Simulation summary

formula	space group	theory	remark	ω_max(Γ) [cm⁻¹]	experiment
NaCl-type RbBr	-	optB86b-vdW	without LO-TO splitting	93	RbBr (Fm-3m): highest zone-centre phonon = 88 cm⁻¹ (film, far-infrared transmission)
cubic CoO	Fm-3m, #225	PBE+D3	D3 may have made this false; without LO-TO splitting	315	highest zone-centre phonon = 335.2 cm⁻¹ (295 K, infrared reflectivity)
rock-salt RbCl	-	HSE06+D3	without LO-TO splitting	126	RbCl (Fm-3m): highest zone-centre phonon = 118 cm⁻¹ (film, far-infrared transmission)
NaCl-type LaS	-	vdW-DF-cx	without LO-TO splitting	270	-
zirconium sulfide ZrS3	P2_1/m, #11	r²SCANh	without LO-TO splitting	555	highest zone-centre phonon = 530 cm⁻¹ (298 K, Ag mode, Raman)
potassium niobium oxide KNb3O8	Cmcm, #63	rVV10	without LO-TO splitting	949	-
Na2Ti3O7	P21/m	PBEsol, harmonic, on the crystal relaxed again in that	without LO-TO splitting	891	-
ferroelectric NaNO2	-	BLYP	without LO-TO splitting	1282	highest zone-centre phonon = 1327 cm⁻¹ (powder, Raman)
epsilon-FeSi	-	r²SCANh	without LO-TO splitting	446	highest zone-centre phonon = 454 cm⁻¹ (cubic B20, single crystal, 4 K, far-infrared reflectivity)
anti-ReO3 Cu3N	-	rVV10	without LO-TO splitting	611	Cu3N (cubic anti-ReO3, Pm-3m): highest zone-centre phonon = 629.1 cm⁻¹ (film, FTIR reflectivity and transmissivity)
spinel LiTi2O4	Fd-3m, #227	r²SCAN+D4	without LO-TO splitting	642	LiTi2O4 (Fd-3m): highest zone-centre phonon = 625 cm⁻¹ (at 294 K, by Raman scattering, on a single-crystalline film)
rock-salt RbF	Fm-3m, #225	DFT (PBE)	without LO-TO splitting	132	highest zone-centre phonon = 156 cm⁻¹ (far-infrared reflection)
rock-salt MnO	-	vdW-DF2	without LO-TO splitting	148	highest zone-centre phonon = 293.6 cm⁻¹ (rhombohedrally distorted rock salt, type-II antiferromagnetic, single crystal, 4.3 K, inelastic neutron scattering)
sulvanite Cu3VS4	-	rev-vdW-DF2	without LO-TO splitting	435	-
NaCl-type InTe	-	MS2	without LO-TO splitting	92	-
potassium ytterbium tungsten oxide KYbW2O8	C2/c, #15	PBE+D3	without LO-TO splitting	907	-
wolframite NiWO4	-	AM05	without LO-TO splitting	823	highest zone-centre phonon = 892 cm⁻¹ (monoclinic wolframite, single crystal, 300 K, polarized Raman scattering)
TlCl	Pm-3m	RPBE	negative for an imaginary frequency, so the structure is unstable in this method; without LO-TO splitting	-43	zone-centre TO phonon = 63 cm⁻¹ (infrared reflectivity oscillator fit)
zircon-type YVO4	-	revPBE+D3	without LO-TO splitting	892	highest zone-centre phonon = 891 cm⁻¹ (powder, FT-Raman)
matlockite-type BiOI	-	PET-MAD, harmonic, on a structure that the potential relaxed and DFT didn't	without LO-TO splitting	433	-
V2AlC MAX phase	P63/mmc	rVV10	without LO-TO splitting	679	-
α-MoO3	Pnma, #62	DFT-LDA	without LO-TO splitting	1045	highest zone-centre phonon = 996 cm⁻¹ (orthorhombic alpha, 300 K, micro-Raman)
spinel CdCr2O4	-	rev-vdW-DF2	without LO-TO splitting	657	highest zone-centre phonon = 647 cm⁻¹ (cubic spinel, single crystal, 290 K, Raman scattering)
TbMnO3	Pnma	optB88-vdW	without LO-TO splitting	624	highest zone-centre phonon = 612.2 cm⁻¹ (powder, polarized micro-Raman at room temperature)
cubic SiP2O7	Pa-3, #205	PBE0	without LO-TO splitting	1378	highest zone-centre phonon = 1234 cm⁻¹ (cubic, polycrystal, Ag mode, Raman spectroscopy)
zinc-blende ZnSe	F-43m	AM05	without LO-TO splitting	205	highest zone-centre phonon = 205 cm⁻¹ (zinc blende, powder, 300 K, Raman scattering)
γ-CuI	F-43m, #216	DFT (PBEsol)	without LO-TO splitting	144	highest zone-centre phonon = 126 cm⁻¹ (300 K, inelastic neutron scattering)
tetragonal BiOBr	P4/nmm	BEEF-vdW	without LO-TO splitting	451	-
Ti2AlC MAX phase	-	hybrid DFT (HSE06)	without LO-TO splitting	670	-
cubic Co3O4	-	DFT-LDA	without LO-TO splitting	658	highest zone-centre phonon = 694 cm⁻¹ (spinel, powder, Raman spectroscopy)
lead fluoride PbF2	Fm-3m, #225	rev-vdW-DF2	without LO-TO splitting	247	highest zone-centre phonon = 257 cm⁻¹ (300 K, Raman scattering)
cubic BAs	-	r²SCAN+D4	without LO-TO splitting	706	highest zone-centre phonon = 698 cm⁻¹ (zinc blende, single crystal, 294 K, Raman spectroscopy)